Within AM05, trigonal BaBiSbO₆ [P312, trigonal] (on the lattice of BaBiAsO6) is found to have a mean electronic relative permittivity of 3.734, a long-wavelength refractive index (mean over directions) of 1.932 and a birefringence (extraordinary less ordinary index) of -0.176.

cubic ordered Nb₀.₇₅Ta₀.₂₅ [Fm3̄m, cubic] was studied in HSE, where its lowest optical phonon at the zone centre (negative if imaginary) equals 142.0 cm⁻¹.

Within r²SCAN+D3(BJ), VClBr3 [Pmn21] (at 4 GPa) (remark: without LO-TO splitting) is found to have a top optical phonon of 482 cm-1.

Within GGA-PBEsol, monoclinic BaBiO3 [C2/m] (remark: without LO-TO splitting) is found to have a top optical phonon of 480 cm-1. When it is measured, the highest zone-centre phonon is 570 cm⁻¹ (monoclinic distorted perovskite, Raman scattering).

orthorhombic TaNb₂Au₆In₃ [Cmmm, orthorhombic] was studied in r²SCAN, where its energy of formation equals -0.1 eV/atom.

Within r²SCAN, LaIr3Ge2 [P6/mmm] is found to have an energy of formation of -0.7 eV/atom.

Within r²SCAN+SOC, tetragonal NbIr [P4/mmm, tetragonal] (+0.8% biaxial strain in the (110) plane) is found to have a calculated band gap of 0.0 eV. Measurements on unstrained NbIr (phase not stated) find a band gap of 0 eV (a metal, no gap).

orthorhombic CaPtGe [Imm2, orthorhombic] (at 4.5 GPa) was studied in GGA-PBEsol (remark: without LO-TO splitting), where its top optical phonon equals 251 cm-1.